Calculated properties

| Compound | Space group | Case | Theory | Remark | Computed band gap E<sub>g</sub> [eV] | expt. |
|---|---|---|---|---|---|---|
| triclinic C<sub>3</sub>H<sub>6</sub>N<sub>10</sub>O<sub>3</sub> | #1 | under an applied pressure of 2 GPa | rVV10 | - | 1.05 | - |
| rhombohedral RbAmO<sub>2</sub>F<sub>2</sub> | #166 | +0.75% (11-20) biaxial strain | DFT-PBEsol | doubtful | 0.00 | - |
| InGa4Al2As7 | R3m | - | DFT-HSE06 | - | 1.17 | - |
| ScAgZrSe4 | Imma | - | vdW-DF-cx | - | 0.25 | - |
| tetragonal MgY<sub>2</sub>SiN<sub>4</sub> | #121 | - | DSH | - | 2.68 | - |
| Ca2Al2O5 | Ima2 | - | DFT-r2SCAN | - | 4.28 | - |
| hexagonal TaCo<sub>3</sub> | #194 | - | DFT-HSE06 | - | 0.00 | - |
| orthorhombic C<sub>4</sub>H<sub>10</sub>N<sub>2</sub>O<sub>2</sub> | #62 | -0.8% (100) biaxial strain | revPBE0 | - | 7.01 | - |
| hexagonal NiCrSb<sub>2</sub> | #194 | at the lattice parameters of NiWSb<sub>2</sub> | optB86b-vdW | - | 0.00 | - |
| orthorhombic Pb<sub>4</sub>SSe<sub>2</sub>Te | #74 | ordered Imma structure with 46% unlike-atom pairs | DFT-HSE06 | - | 0.59 | - |
| orthorhombic Ca<sub>3</sub>SiO | #74 | -1% [100] uniaxial strain | mBJ | - | 0.48 | unstrained Ca3SiO (Imma): band gap 0.87 eV (powder, diffuse reflectance) |
| Zr5Te4 | I4/m | -4.5% biaxial strain in the (001) plane | DFT-r2SCAN | - | 0.00 | - |